Simulation summary

At the evGW0@r²SCAN level, YScIn2N4 (space group Pmm2) (-1% uniaxial strain along [001]) shows a theoretical direct band gap of 2.567 eV.
At the EV93 level, monoclinic Tl2RbKO2 (space group Cm, #8) (biaxially strained by -2.4% in the (010) plane) shows a theoretical direct band gap of 2.018 eV.
At the PBE0 level, monoclinic PtCaAs2O8 (space group C2/m, #12) (biaxially strained by +1% in the (001) plane) shows a theoretical direct band gap of 4.234 eV, an energy difference ΔE with respect to the unstrained lattice of 1.157 meV atom⁻¹ and a mean in-plane stress (negative in compression) of 1.416 GPa.
At the M08-HX level, rhombohedral Zn4CdSe4Te (space group R3m, #160) ((11-20) biaxial strain, ε_∥ = +1.6%, ε_⊥ = 0) shows a theoretical direct band gap of 3.038 eV.
According to HISS, Hg2Zn3SeTe4 (space group R3m) (on the lattice of Cd2Zn3SeTe4) has a theoretical direct band gap of 0.707 eV.
According to HSE, KAlPH (space group P63mc) has a theoretical direct band gap of 3.735 eV.
At the r²SCAN level, tetragonal CdAl2Se4 (cadmium aluminum selenide) (space group P-42m, #111) (same cell size and shape as CuAl2Se4) shows a theoretical direct band gap of 2.786 eV. In the lab, unstrained CdAl2Se4 (I-4) shows a band gap of 2.95 eV (single crystal, 295 K, transmittance and reflectance).
According to HSE03, half-Heusler IrZrSb (biaxially strained by -1.2% in the (001) plane) has a theoretical direct band gap of 2.318 eV. As measured, unstrained IrZrSb (F-43m) has a smallest direct gap of 1.9 eV (powder, diffuse reflectance).
At the HSE level, hexagonal LuFrO2 (space group P6_3/mmc, #194) shows a theoretical direct band gap of 4.266 eV, a hole effective mass m_h* harmonically averaged over directions of 0.803 m0, a G_VRH of 45.31 GPa, a Young's modulus (Voigt–Reuss–Hill average) of 116.1 GPa, a second-order elastic constant C11 of 203.1 GPa and a second-order elastic constant C12 of 58.66 GPa.
According to HSE, trigonal ZnLiCsF6 (space group P312, #149) ([11-20], [1-100] shear strain component = +3%) (remark: doubtful) has a theoretical direct band gap of 0.478 eV.
According to HISS, rhombohedral ZnCdS2 (space group R3m, #160) ([0001], [11-20] shear strain component = +3%) has a theoretical direct band gap of 2.905 eV, an energy difference ΔE with respect to the unstrained lattice of 1.353 meV atom⁻¹ and a shearing stress of 0.650 GPa.
According to LDA, trigonal Ag3PO4 (silver phosphate) (space group P-3m1, #164) (+1% [11-20] uniaxial strain, lateral dimensions fixed) has a theoretical direct band gap of 0.827 eV.